DFT results

rev-vdW-DF2 run on 2H-tungsten telluride, two-dimensional structure, 1 monolayer finished: formation energy per atom = 0.03 eV/atom
GGA-PBEsol run on In2TeS, two-dimensional structure finished: mean NN distance = 2.600 angstrom, thickness between the outermost atoms = 5.760 angstrom, a = 6.995 angstrom, average bond length from Te to its 3 closest atoms = 2.814 angstrom, average bond length from S to its 3 closest atoms = 2.531 angstrom
GLLB-SC run on SnGeSSe (#26) finished: hole effective mass mh* harmonically averaged over directions = 0.281 m0
rigid-ion Morse (force field) run on Ba4ZrSnTi2O12 (#25) (remark: doubtful) finished: bulk modulus = 164 GPa
GGA-PBEsol run on Zn2SSe (#160) finished: V/N = 20.8 Å³/atom
GGA-PBE run on silver subfluoride (Ag2F) (P-3m1), (11-20) surface, 7.6 Å film finished: surface energy σ = 0.58 J m-2
GGA-PBEsol run on CsKO (#216), neutral antisite K on the Cs sublattice (K_{Cs}), vs. pure elements, 48 atoms/cell (remark: doubtful: it includes the strain energy of another functional's geometry) finished: formation enthalpy = -0.18 eV
PBEsol+D3(BJ) run on tetragonal germanium oxide finished: computed widest band gap in the vicinity of the Fermi level = 1.638 eV, computed gap between the highest occupied and lowest unoccupied levels = 1.638 eV; vs expt.: band gap 4.68 eV (rutile, 10 K, optical absorption)
LDA run on lautite (CuAsS) (Pnma) finished: formation energy per atom = -0.24 eV/atom; vs expt.: formation enthalpy -64.3 kJ/mol (at 298 K, by electromotive force measurements)
r2SCAN+D3(BJ) run on Ga3PAsSb(010) slab (#8), film thickness 4.1 Å (remark: doubtful: it includes the strain energy of another functional's geometry) finished: surface energy σ = 0.64 J m-2
r2SCAN+D3(BJ) run on Ti4N4Cl3Br (#42) (remark: doubtful) finished: me* = 0.42 m0
HSE06@PBE run on CaHfO2F2 (#160) finished: computed VBM–CBM gap = 6.42 eV
HSE03 run on GeSi2N4 (P21/m), (010) surface, 4.4 Å film finished: computed direct band gap = 1.603 eV
GGA-PBE run on Zn3O2S (Imm2), (100) surface, 6.9 Å film finished: conduction band minimum below the vacuum level = 4.28 eV
GGA-PBEsol run on NaLiTaNbO6 (#146) finished: hole effective mass mh* harmonically averaged over directions = 2.753 m0, enthalpy of mixing ΔH_mix from the R3 end members NaLiTa2O6 and NaLiNb2O6 = 1.898 meV atom⁻¹
GGA-PBE run on LaAgCu(11-20) slab (#187), film thickness 6.9 Å finished: surface energy σ = 0.99 J m-2
AM05 run on CuPt-ordered InAlP2 (#160) finished: computed direct band gap = 1.592 eV; vs expt.: Al0.5In0.5P (alloy, F-43m): smallest direct gap 2.61 eV (film, 6e+17 carriers per cm³, p-type cladding layer in laser structure, photoreflectance)
GGA-PBE run on CdHg2Se3 (P3m1), neutral Hg vacancy (site 1 of 2), 24-atom cell (remark: doubtful: the moment doesn't fit the electron count, so bands are partly filled on this k-mesh) finished: cell spin magnetic moment = 0.840 μ_B, maximum site-projected spin moment = 0.080 μ_B
GGA-PBE run on rock-salt calcium selenide, neutral interstitial Li (Li_{i}), 32-atom simulation cell finished: computed widest band gap in the vicinity of the Fermi level = 2.177 eV, computed gap between the highest occupied and lowest unoccupied levels = 0.000 eV; vs expt.: undoped CaSe (NaCl structure, Fm-3m): band gap 3.85 eV (2 K, indirect, X-Gamma)
PET-MAD-S 1.6 (machine-learned potential) run on AlIn2GaSe4, sheet finished: ΔE_mix vs. isostructural 2D In3GaSe4 and 2D Al3GaSe4 = -4.027 meV atom⁻¹
LDA run on rhombohedral germanium monotelluride(11-20) slab, film thickness 16.9 Å (remark: doubtful: it includes the strain energy of another functional's geometry) finished: surface energy σ = 0.49 J m-2
PET-OMAD-S (machine-learned potential) run on c-boron arsenide(110) slab, film thickness 5.1 Å finished: surface energy σ = 1.61 J m-2
GGA-PBEsol run on Cu2SiO4 (#141) finished: V/N = 10.5 Å³/atom
r²SCAN run on TiPtSi (#216) (remark: doubtful) finished: low-frequency dielectric constant = 21.6
MACE-MPA-0 (machine-learned potential) run on CaBe2Ge2 (P4/nmm), Zr substituting for Ca, 1 in 8 finished: energy of substitution = 0.68 eV
PET-OMat-S (machine-learned potential) run on CoTi (#221) finished: Hill-averaged shear modulus GH = 62.05 GPa, Hill-averaged Young's modulus = 163.1 GPa, c11 = 221.3 GPa, c12 = 108.4 GPa, c44 = 66.10 GPa, Hill-averaged Poisson ratio = 0.314; vs expt.: shear modulus 54 GPa, Young's modulus 143 GPa, C11 203 GPa (rectangular parallelepiped resonance), C12 129 GPa (rectangular parallelepiped resonance), C44 68 GPa (rectangular parallelepiped resonance)
GFN1-xTB (tight binding) run on SiGe (#36) finished: highest zone-center phonon frequency of the computed cell = 332.9 cm^-1, mixing energy relative to Ge and Si in the P63/mmc structure = -50.12 meV atom⁻¹
GGA-PBEsol run on InGaSb2 (P3m1), (11-20) surface, 8.9 Å film finished: surface energy σ = 0.40 J m-2
GGA-PBE run on zinc-blende gallium antimonide(110) slab (#216), film thickness 13.2 Å finished: valence band maximum below the vacuum level = 4.48 eV; vs expt.: ionisation energy 4.79 eV (single crystal, (110) face, 1x1 surface)
GGA-PBE run on Ge3SSeTe(010) slab (#8), film thickness 6.0 Å finished: conduction band minimum below the vacuum level = 4.35 eV
GGA-PBEsol run on InSc2N3(010) slab (#71), film thickness 9.1 Å finished: mean NN distance = 2.210 angstrom, film thickness (nucleus to nucleus) = 6.851 angstrom, minimum interatomic distance = 2.157 angstrom
vdW-DF-cx run on Ga4P3As (#38) finished: V/N = 21.5 Å³/atom